Q: What does DFT-HSE06 give for cubic SrAu5 (space group No. 216)?
A: The ΔE_f is -0.41 eV per atom.

Task: estimate the DFT-HSE06 result for monoclinic Li2HgSiSSe3 (space group No. 8).
Answer: computed energy gap 2.25 eV

Task: estimate the vdW-DF3-opt1 result for tetragonal MgZrRh (space group No. 129).
Answer: mean atomic volume 17.9 Å³/atom

Q: What does SevenNet-0 (machine-learned potential) give for Li2SnSe3 (space group Imm2)?
A: The mean atomic volume is 26.1 Å³/atom.
Experimentally, Li2SnSe3 (Cc) has a volume of 25.08 Å³/atom (173 K, diffraction).

Task: estimate the DFT-r2SCAN result for trigonal HfTiN (space group No. 156).
Answer: computed energy gap 0.00 eV

Q: What does DFT-PBEsol give for monoclinic In2CuGa3O6 (space group No. 12) (biaxial ε_∥ = -1.5%, (001) plane)?
A: The density of electronic states g(E) within roughly 0.4 eV on either side of the Fermi level is 0.214 states/eV per atom, the strain-induced change in total energy is 5.269 meV/atom and the mean biaxial stress (tension positive) is -4.742 GPa.

Task: estimate the DFT-PBEsol result for Ba10CaLa (space group I4/mmm).
Answer: lowest zone-centre optic mode frequency (negative when imaginary) 28.36 cm-1

Task: estimate the PBEsol+D3(BJ) result for cubic ordered Mg0.75Hg0.25S (space group No. 215) (remark: doubtful: it includes the strain energy of another functional's geometry).
Answer: ΔE_f -1.19 eV per atom

Q: What does DFT-PBEsol give for LaCoH6 (space group R-3m)?
A: The static dielectric constant κ is 28.3.

Task: estimate the DFT-PBEsol result for orthorhombic GeSi11 (space group No. 25).
Answer: bulk modulus 92 GPa

Q: What does DFT (LDA) give for MnP-type tungsten monophosphide?
A: The density of electronic states g(E) within roughly 0.2 eV on either side of the Fermi level is 0.394 states/eV per atom.

Task: estimate the r²SCAN+D3(BJ) result for tetragonal AcAgOSe (space group No. 129) (biaxially strained by +1.5% in the (110) plane, cell otherwise fixed).
Answer: static dielectric constant κ 20.4

Q: What does DFT-PBEsol give for tetragonal In2BP3 (space group No. 119) (biaxial ε_∥ = -1.2%, (001) plane)?
A: The lowest zone-centre optic mode frequency (negative when imaginary) is 48.88 cm-1, the direction-averaged lattice contribution to the thermal conductivity at 300 K is 8.561 W/m·K, the lattice thermal conductivity perpendicular to the c axis at 300 K is 10.93 W/m·K and the Tr(κ_L)/3 at 300 K with zero isotopic mass variance is 8.610 W/m·K.

Q: What does PBEsol+U give for Ti3TaO7 (space group C2221)?
A: The magnetic moment per atom is 0.18 μ_B/atom.

Q: What does DFT-HSE06 give for tetragonal Hf5Pt3 (space group No. 115)?
A: The lowest zone-centre optic mode frequency (negative when imaginary) is 57.48 cm-1.

Task: estimate the DFT-PBEsol result for orthorhombic ordered Si0.5Ge0.5 (space group No. 44) (under 1 GPa pressure).
Answer: mean atomic volume 22.2 Å³/atom

Task: estimate the DFT-HSE06 result for orthorhombic Ca3Cu2O5 (space group No. 71).
Answer: density of electronic states g(E) within roughly 0.4 eV on either side of the Fermi level 0.153 states/eV per atom

Task: estimate the DFT-r2SCAN result for trigonal KSnSb (space group No. 156).
Answer: ΔE_f -0.42 eV per atom

Q: What does PET-OMat-S (machine-learned potential) give for trigonal PdNiIn3 (space group No. 156)?
A: The Hill-averaged shear modulus G_H is 38.37 GPa, the VRH Young's modulus is 100.6 GPa, the elastic tensor component C11 is 128.0 GPa, the elastic tensor component C12 is 66.68 GPa, the elastic tensor component C13 is 60.38 GPa and the elastic tensor component C33 is 175.0 GPa.

Task: estimate the PET-OMAD-S (machine-learned potential) result for tetragonal TiRh2Pd (space group No. 123).
Answer: mean atomic volume 13.9 Å³/atom

Q: What does DFT-PBEsol give for tetragonal CdAs2 (cadmium diarsenide) (space group No. 98) (biaxially strained by -4.5% in the (110) plane, cell otherwise fixed) (remark: without LO-TO splitting)?
A: The highest Γ-point phonon frequency is 272 cm-1.

Task: estimate the r²SCAN+rVV10 result for tetragonal WOI4 (space group No. 87).
Answer: lowest zone-centre optic mode frequency (negative when imaginary) 33.21 cm-1

Q: What does DFT-PBEsol give for Ta3Mn2 (space group R-3m)?
A: The elastic tensor component C33 is 323.8 GPa, the elastic tensor component C44 is 108.0 GPa, the Poisson's ratio (Voigt–Reuss–Hill average) is 0.334, the longitudinal wave velocity of the polycrystalline aggregate is 4.918 km/s, the polycrystalline transverse sound velocity is 2.458 km/s and the elastic Debye temperature θ_D is 334.7 K.

Task: estimate the WC result for orthorhombic AgCu3 (space group No. 47).
Answer: density of electronic states g(E) within roughly 0.2 eV on either side of the Fermi level 0.308 states/eV per atom